According to DFT (PBEsol), Pb$_{2}$TeS [Fmmm] (under 4 GPa pressure) has a lattice constant a of 7.494 Å, a cell length b of 10.80 Å, a unit cell dimension c of 10.11 Å, a density of 9.322 g/cc, a mean distance to the closest neighbouring atom of 3.011 Å and an average first-shell bond length around the Pb site of 3.338 Å. According to DFT (PBEsol), face-centered cubic K has a B$_{0}$ of 4 GPa. In the lab, K (Im-3m) shows a bulk modulus of 3.2 GPa (isothermal). According to DFT (PBEsol), Au$_{3}$In$_{3}$N$_{2}$Sb$_{2}$ [P4mm] (under 1 GPa pressure) has a lattice constant a of 4.292 Å, a unit cell dimension c of 10.76 Å, a density of 10.11 g/cc, a mean distance to the closest neighbouring atom of 2.375 Å, a d$_{min}$(Sb–first shell) of 3.028 Å and a maximum first-shell Sb–neighbour separation r$_{max}$ of 3.790 Å. According to PET-OMat-S (machine-learned potential), Fe$_{2}$CoPd [P4/mmm] (-1.2% biaxial strain parallel to (001)) has an E$_{strain}$ of 1.300 meV atom⁻¹ and a mean in-plane stress (negative in compression) of -1.305 GPa. At the PET-MAD-S 1.6 (machine-learned potential) level, bcc V (+1.5% biaxial strain parallel to (110)) shows a V/N of 14 A^3/atom. When unstrained V (Im-3m) is measured, the volume is 13.89 Å³/atom (diffraction). At the vdW-DF2 level, MnBi$_{2}$Se$_{4}$ [R$\bar{3}$m] shows a net magnetization of 0.7 μ_B/atom. According to DFT (PBEsol), CsRbNiF$_{6}$ [F$\bar{4}$3m] has a V/N of 18 A^3/atom. According to DFT (PBEsol), CoFe [Amm2] has a lattice constant a of 3.959 Å, a cell length b of 2.785 Å, a unit cell dimension c of 11.85 Å, a density of 8.755 g/cc, a mean distance to the closest neighbouring atom of 2.404 Å and a d$_{min}$(Co–first shell) of 2.397 Å. In experiments on CoFe (phase not stated), the density is 8031 kg/m³, or 8.031 g/cm³. At the DFT (PBE) level, YSc$_{2}$In$_{2}$N$_{5}$ [Imm2] (+1% axial strain along [100] at fixed cross-section) shows an electron band mass of 0.28 mₑ. According to DFT (PBEsol), In$_{4}$BAsSb$_{4}$ [R$\bar{3}$m] has a heat of formation of 0.2 eV/atom. According to DFT (PBEsol), Na$_{2}$PbClF$_{6}$ [Fm$\bar{3}$m] has a computed energy gap of 0.0 eV. According to PET-OMat-S (machine-learned potential), InAlAsSb [R3m] has a V/N of 30 A^3/atom. At the DFT (PBE) level, Ge$_{2}$V$_{3}$C$_{3}$Sn$_{2}$ [P3m1] shows a net magnetization of 0.4 μ_B/atom. At the PBE+D3(BJ) level, ScSbSe$_{2}$Te [R3m] (+2.25% axial strain along [1$\bar{1}$00] at fixed cross-section) (remark: doubtful) shows an electron band mass of 0.48 mₑ. According to PET-MAD-S 1.6 (machine-learned potential), In$_{2}$PAs [I$\bar{4}$2d] (remark: without LO-TO splitting) has a highest-frequency Γ mode without LO–TO splitting of 314 cm-1. At the DFT (PBEsol) level, ScGaN$_{2}$ [P$\bar{3}$m1] shows a V/N of 10 A^3/atom. According to PET-OMat-S (machine-learned potential), Sc$_{4}$Ga$_{3}$BN$_{8}$ [Pm] (under 6 GPa pressure) has a V/N of 12 A^3/atom. At the MACE-MPA-0+D3(BJ) (machine-learned potential) level, skutterudite IrSb$_{3}$ shows a V/N of 25 A^3/atom. As measured, it has a volume of 24.73 Å³/atom (diffraction). According to DFT-LDA, Pb$_{3}$Si [P$\bar{4}$m2] has a V/N of 35 A^3/atom. At the DFT (PBEsol) level, SrMgHfTiO$_{6}$ [F$\bar{4}$3m] (under 8 GPa pressure) shows a lattice constant a of 7.802 Å, a density of 6.074 g/cc, a mean distance to the closest neighbouring atom of 2.081 Å, a d$_{min}$(O–first shell) of 1.899 Å, a maximum first-shell O–neighbour separation r$_{max}$ of 2.002 Å and a ΔV/V of -3.936 %. According to DFT (PBEsol), BaSrZr2O6 [Cm] (on the lattice of BaSrTi2O6) (remark: doubtful) has a hole effective mass m$_{h}$* harmonically averaged over directions of 0.641 mₑ. At the DFT (PBEsol) level, PdFe$_{2}$ [C2/c] shows a V/N of 13 A^3/atom. According to DFT (PBE), an ultrathin sheet of MnGaAlS$_{4}$ (uniaxial ΔL/L$_{0}$ = +3% along the in-plane direction orthogonal to a shortest lattice vector) has an average DOS within approximately ±0.2 eV of the Fermi level of 0.242 states/eV per atom, a spin polarisation of the electronic states near the Fermi level of 21.64 %, a maximum atom-resolved spin moment of 3.901 μ_B, an E$_{strain}$ of 3.291 meV atom⁻¹ and an in-plane uniaxial stress (+ tensile, − compressive) of 2.300 N/m. According to TPSS, LaBi3 [Pm-3m] (remark: doubtful) has a ⟨v$_{F}$⟩ of 8.123 10⁵ m/s. According to DFT (PBE), Al$_{3}$P$_{2}$Sb [Imm2] has a heat of formation of -0.4 eV/atom. According to rSCAN, rock-salt ZrN [Fm$\bar{3}$m] has an average DOS within approximately ±0.2 eV of the Fermi level of 0.323 states/eV per atom, a ⟨v$_{F}$⟩ of 10.49 10⁵ m/s, a Voigt–Reuss–Hill shear modulus of 161.2 GPa, a VRH Young's modulus of 402.2 GPa, an elastic stiffness c11 of 566.9 GPa and an elastic stiffness c12 of 115.0 GPa. Measurements on ZrN (Fm-3m) find a shear modulus of 153 GPa (rock salt, average shear modulus), a Young's modulus of 500 GPa (cubic), a C11 of 471 GPa (rock salt) and a C12 of 88 GPa (rock salt). According to DFT-LDA, zinc-blende GaAs [F$\bar{4}$3m] has a B$_{0}$ of 75 GPa. In experiments on it, the bulk modulus is 75.4 GPa (zincblende). According to DFT-LDA, a sheet of InI (+1% uniaxial strain in its plane, at right angles to a shortest lattice vector, other dimensions held) has an IP of 4.8 eV. According to DFT (PBEsol), rock-salt NbC [Fm-3m] has an average DOS within approximately ±0.2 eV of the Fermi level of 0.360 states/eV per atom and a ⟨v$_{F}$⟩ of 8.177 10⁵ m/s. At the DFT (r2SCAN) level, CsKCr$_{2}$F$_{8}$ [P4/nmm] shows a maximum atom-resolved spin moment of 2.850 μ_B. At the DFT (PBEsol) level, Ni$_{2}$NF [R3m] shows a net magnetization of 0.1 μ_B/atom. At the DFT (PBEsol) level, BaPbTi$_{2}$O$_{6}$ [Pm] shows a d$_{min}$(Pb–first shell) of 2.471 Å and a maximum first-shell Pb–neighbour separation r$_{max}$ of 2.586 Å.